## TiAs (P6_3/mmc, hexagonal)
DFT (r2SCAN) results
ρ(300 K) for 8 nm × 8 nm wire from r2SCAN: 53.4 uOhm cm

## MgPd2Sb (Fm-3m, cubic)
DFT (r2SCAN) results
heat of formation: -0.59 eV per atom

## NaCaBO3 (P-62m, hexagonal)
DFT (r2SCAN) results
heat of formation: -2.75 eV per atom

## KLa4Ti3NbO15 (P-3, trigonal)
DFT (r2SCAN) results
heat of formation: -3.45 eV per atom

## Cs2SnGeI6 (Cm)
r²SCAN+rVV10 results
D_calc: 4.53 g/cm³
energy above the lowest-energy combination of other phases: 19 meV/atom
cohesive energy: 2.76 eV per atom

## cubic Y2O3 (Ia-3, cubic)
DFT (r2SCAN) results
D_calc: 5.02 g/cm³
energy above the lowest-energy combination of other phases: -552 meV/atom
cohesive energy: 7.22 eV per atom
experiment: density = 5.01 g/cm³ (theoretical density), cohesive energy = 7.257 eV per atom (heats of formation)

## CaMgGe (P4/nmm, tetragonal)
r²SCAN+rVV10 results
D_calc: 3.24 g/cm³
energy above the lowest-energy combination of other phases: 26 meV/atom
cohesive energy: 3.34 eV per atom

## HCl (Cmc21)
r²SCAN+rVV10 results
volume per atom: 18.0 Å³ per atom
experiment: volume = 19.77 Å³/atom (diffraction)